tetragonal Al4Ni3Rh (P4/mmm, No. 123); mBEEF; volume: 12.0 Å³ per atom
monoclinic InFeY (C2/m, No. 12), 6 GPa; GGA-PBEsol; volume: 19.1 Å³ per atom
trigonal Ga2Pd4Mg3 (P-3m1, No. 164); SOGGA; volume: 15.1 Å³ per atom
hexagonal Cd3Ru2Y (P6/mmm, No. 191), 15 GPa; HSE; volume: 17.9 Å³ per atom
monoclinic NaCsI2O6 (Pm, No. 6); GGA-PBEsol; volume: 18.2 Å³ per atom
orthorhombic Sc2S3 (Fddd, No. 70); SevenNet-l3i5 (machine-learned potential); volume: 21.5 Å³ per atom
rhombohedral Mo5Ta2 (R-3m, No. 166); PET-OMat-S (machine-learned potential); volume: 16.4 Å³ per atom
tetragonal In2CaS4 (I422, No. 97); MACE-MPA-0 (machine-learned potential); volume: 25.0 Å³ per atom [observed: In2CaS4 (Fd-3m): volume 22.33 Å³/atom (diffraction)]
vacancy-ordered double perovskite Cs2TeBr6 (Fm-3m, No. 225); HSE; volume: 39.2 Å³ per atom [observed: volume 35.71 Å³/atom (diffraction)]
monoclinic CHN5O3 (Cc, No. 9), -2.4% uniaxial deformation along [001]; HSE06+D3 (remark: doubtful: two programs disagree under rVV10); volume: 11.3 Å³ per atom [observed: unstrained CHN5O3 (Cc): volume 11.22 Å³/atom (173 K, diffraction)]
cubic S (Pm-3m, No. 221), 1.5 GPa; r²SCAN; volume: 16.7 Å³ per atom [observed: S (Fddd) at ambient pressure: volume 25.52 Å³/atom (diffraction)]
hexagonal Ir3Cr (P63/mmc, No. 194), +1.5% uniaxial deformation along [0001]; DFT-LDA (remark: doubtful); volume: 13.2 Å³ per atom
orthorhombic AlCuNi2 (Pmmn, No. 59); mBEEF; volume: 11.1 Å³ per atom
ZrCu4Cd (F-43m); r²SCAN-L; volume: 14.6 Å³ per atom
tetragonal Al3Ti2 (I4/mmm, No. 139); PET-OMat-S (machine-learned potential); volume: 16.2 Å³ per atom
TiCoGe (P-62m), +0.8% uniaxial strain along [0001]; GGA-PBEsol; volume: 13.3 Å³ per atom
ScSiSe3 (Cmc21); rev-vdW-DF2; volume: 23.1 Å³ per atom
rhombohedral AlGa3NP3 (R3m, No. 160); GFN1-xTB (tight binding); volume: 20.0 Å³ per atom
trigonal Bi2ZrHf3As2 (P3m1, No. 156); HSEsol; volume: 21.9 Å³ per atom
tetragonal CoTe (I4/m, No. 87); MACE-MPA-0 (machine-learned potential); volume: 19.4 Å³ per atom
Nb2RuMo (P4/mmm); r²SCAN; volume: 16.2 Å³ per atom
rhombohedral WZr3Se8 (R-3m, No. 166); rVV10; volume: 25.2 Å³ per atom
hexagonal PbTe (P63/mmc, No. 194), +2% uniaxial deformation along [0001]; SCAN; volume: 34.8 Å³ per atom [observed: unstrained PbTe (Fm-3m): volume 33.36 Å³/atom (120 K, diffraction)]
rhombohedral ZnNi2IrSc4 (R-3m, No. 166), -1.5% uniaxial deformation along [1-100]; GGA-PBEsol; volume: 16.1 Å³ per atom